C4H5IN2O (P-1, #2) (under 8 GPa) was studied in HSE06+D3(BJ), where its calculated smallest direct gap equals 4.325 eV and its hole mass (harmonic mean over directions) equals 2.405 m_e.
β-cristobalite SiO2 (I-42d) was studied in LDA, where its calculated smallest direct gap equals 6.283 eV. Experimentally, SiO2 (P42/mnm) has an optical gap of 8.75 eV (single crystal, 290 K, optical absorption threshold).